Calculated properties

Formula & Space group & System & Theory & Remark & Volume [Å³ per atom] & expt. \\
\hline
SrMg2Sn2 & I4/mmm & +1.2% uniaxial strain along [110] & r²SCAN & - & 28.3 & - \\
Ti2GaN & R3m & - & TM & - & 12.8 & - \\
dititanium nitride & R-3m & - & r²SCAN & - & 12.5 & Ti2N (I41/amd): volume = 12.58 Å³/atom (diffraction) \\
ZrMo2Si6 & C222 & - & HSE & - & 14.2 & - \\
Nb3W5 & Pmm2 & - & r²SCAN+SOC & - & 16.9 & - \\
NiAuSn2 & P-3m1 & - & HSE & - & 19.4 & - \\
MgAgAl4 & C2/m & +0.8% biaxial strain in the (001) plane & HSE & - & 17.6 & - \\
LaMn2Ge2N & Cmmm & +1% biaxial strain in the (001) plane & HSE03 & - & 17.2 & - \\
Mg2Zr2Au2AgZn & P-4m2 & - & r²SCAN & - & 18.4 & - \\
D019 WCo3 & P6_3/mmc & -2% uniaxial strain along [0001] & BEEF-vdW & doubtful & 11.5 & unstrained WCo3 (P63/mmc): volume = 11.69 Å³/atom (diffraction) \\
Hf4V2CN & P-3m1 & - & HSE & - & 16.1 & - \\
Cs2TeBr4I2 & I4/mmm & - & r²SCAN+rVV10 & - & 38.7 & - \\
CaHfN2 & R-3m & - & GGA-PBEsol & - & 12.8 & - \\
Li2InAlS4 & I-42m & - & PET-MAD-S 1.6 (machine-learned potential) & - & 21.1 & - \\
CdHgZn2Se4 & P-42m & - & vdW-DF-cx & - & 26.1 & - \\
Mg2NiCu & Fm-3m & - & r²SCAN & - & 14.4 & - \\
BaMg3Te4 & P6_3/mmc & - & SevenNet-0 (machine-learned potential) & - & 30.5 & - \\
Pt5InGa & P4/mmm & - & r²SCAN & - & 16.4 & - \\
rhombohedral molybdenum disulphide & - & +1% uniaxial strain along [0001] & GFN1-xTB (tight binding) & doubtful: it relaxed to a cell whose proportions differ from the given one's by over 8% & 18.0 & unstrained MoS2 (R3m): volume = 17.61 Å³/atom (diffraction) \\
SrSiAsP & I2_12_12_1 & - & GGA-PBEsol & - & 23.5 & - \\
K2MgZnAu2Se4 & C222 & - & optB88-vdW & - & 26.9 & - \\
Au3VTe4 & P-43m & - & HSE & - & 31.3 & - \\
Ca2AuCuP2 & P-6m2 & - & r²SCAN & - & 19.7 & - \\
Ti3Mo2Pt & P4/mmm & - & HSE & - & 15.5 & - \\